At the DFT-r2SCAN level, Ba1 Sr2 Zn1 (space group #99) shows an enthalpy of formation of -0.09 eV atom⁻¹.
According to DFT-PBEsol, the Ba1 Cu1 Ir1 Ni1(11-20) surface (space group #160) (4.2 Å thick film) has an electron work function of 3.98 eV.
According to PBEsol+SOC, a Sb dopant on a Te site (Sb_Te) (10-fold site) in Pb1 Te3 Tl4 (space group #140) (dopant: Sb, 16.7%) has a theoretical ε(lowest unoccupied) − ε(highest occupied) of 0.000 eV.
According to PET-MAD-S 1.6 (machine-learned potential), the V2 W7(10-10) surface (space group #164) (15.2 Å thick film) has a surface formation energy of 3.74 J m-2.
According to DFT-PBEsol, Ge4 Ir1 Rh3 Y2 (space group #21) has an electronic density of states near the Fermi level (within about 0.4 eV) of 0.455 states/eV per atom.
According to MACE-MPA-0 (machine-learned potential), a neutral Cr-on-Hf antisite (Cr_Hf) in Cr4 Ge5 Hf2 (space group #72) (pure-element reservoirs, 44-atom supercell) has a defect formation energy of 2.04 eV.
At the r2SCANh level, Cu substituting for Zn in Pd3ZnO6 (space group Cmmm) (1 in 4) shows a theoretical largest gap near EF of 0.774 eV, a theoretical ε(lowest unoccupied) − ε(highest occupied) of 0.774 eV, a net spin magnetic moment per cell of 1 μ_B and a maximum atom-resolved spin moment of 0.723 μ_B.
At the DFT-PBEsol level, a (010)-oriented film of C5 Hf3 Nb1 V1 (thickness t ≈ 9 Å (ordered-cell indices), W substitution at the outermost Nb sites) shows an electronic density of states near the Fermi level (within about 0.2 eV) of 0.286 states/eV per atom.
According to DFT-HSE06, a Pd dopant on a Ge site (Pd_Ge) in orthorhombic CuGeO3 (space group #51) (dopant: Pd, 12.5%) (remark: not the ground state; doubtful) has a theoretical largest gap near EF of 0.917 eV, a theoretical ε(lowest unoccupied) − ε(highest occupied) of 0.793 eV, a net spin magnetic moment per cell of 4 μ_B and a maximum atom-resolved spin moment of 1.598 μ_B. Measurements on undoped CuGeO3 (Pmma) find an optical gap of 3.5 eV (roughly, at an unstated temperature, from the absorption edge).
According to DFT (LDA), an As dopant on a S site (As_S) (next to 1 In, 2 Mg and 1 Sc) in In1 Mg1 S4 Sc1 (space group #74) (1 in every 16 substituted) (remark: doubtful) has a net spin magnetic moment per cell of 0.251 μ_B and a maximum atom-resolved spin moment of 0.076 μ_B.
At the DFT-r2SCAN level, As1 Ga3 P1 Sb1 (space group #36) shows an enthalpy of formation of -0.36 eV atom⁻¹.
At the DFT-PBEsol level, Ag1 Al12 Cu1 (space group #12) shows an electronic density of states near the Fermi level (within about 0.4 eV) of 0.369 states/eV per atom and a mixing energy relative to AgAl6 and CuAl6 in the R-3m structure of 5.026 meV/atom.
At the r2SCAN+SOC level, a neutral In vacancy in ZrIn2Ga (space group P4/mmm) (32-atom cell, from the pure elements) (remark: doubtful: it includes the strain energy of another functional's geometry) shows a defect formation energy of 0.59 eV.
At the BEEF-vdW level, a neutral La monovacancy (V_La) (14-fold site) in Co1 La6 Zn2 (space group #189) (pure-element reservoirs, 27-atom supercell) (remark: doubtful: it includes the strain energy of another functional's geometry) shows a defect formation energy of 1.71 eV.
At the DFT-HSE06 level, rhombohedral PbZrO3 (space group #161) shows an enthalpy of formation of -2.60 eV atom⁻¹.
According to r2SCAN+SOC, a neutral N monovacancy (V_N) (next to 1 Hf and 5 Ti) in ordered Hf0.5Ti2.5N2 (space group #2) (pure-element reservoirs, 30-atom supercell) (remark: doubtful: it includes the strain energy of another functional's geometry) has a defect formation energy of 4.27 eV.